Calculated properties

r2SCAN+rVV10 run on LiGe3As3 [C2/m] finished: modulus of rigidity = 20 GPa, Young's modulus (Y) = 48 GPa
r²SCAN run on silicon dioxide [I-42d] finished: atomic volume = 14.9 A^3/atom; vs measured: SiO2 (P3121): volume = 12.58 Å³/atom (diffraction)
r²SCAN run on Zn2LaNaO4 [P21/c] finished: net spin moment = 0.00 Bohr magnetons per atom
r2SCAN+U with independent particles and r2SCAN+U's gap, at long wavelengths run on WTiLiO4 [P4122] finished: zero-frequency birefringence at the independent-particle level = 0.028, n(0) (IPA) = 2.43
Meep, on r2SCAN with the gap of HSE06 run on La2FeRhO6 [P21/c] finished: extinction ratio of the wire-grid polariser at a wavelength of 193 nm = 27.9 dB, WGP transmission T (λ = 193 nm) = 32 %
r²SCAN run on Pd3Ni3La6P16S [P-43n] finished: net spin moment = 0.00 Bohr magnetons per atom
r2SCAN+DMFT on the frontier bands at 600 K with U = 5.5 eV and J = 0.1 eV, paramagnetic run on LiTiO2 [Fd-3m], u: 5.5, j: 0.1, bands: r2scan, kelvin: 600 finished: band gap in the paramagnetic state (frontier-band DMFT) = 1.9 eV, long-lived local moment along one axis from paramagnetic DMFT on the frontier bands = 1 Bohr magnetons
HSE run on ZnHgAsI [Pna21] finished: computed Eg^dir = 2.71 eV
r2SCAN+D4 run on Li4Zn2P2S [P-3m1] finished: density ρ = 2.98 g/cm^3
r²SCAN run on In4S5 [I4/m] finished: enthalpy of formation = -0.65 eV per atom
HSE run on beta-cristobalite-type germania [I-42d] finished: atomic volume = 16.5 A^3/atom; vs measured: GeO2 (P42/mnm): volume = 9.26 Å³/atom (diffraction)
r²SCAN run on Sc3TeSe [P63mc] finished: atomic volume = 23.8 A^3/atom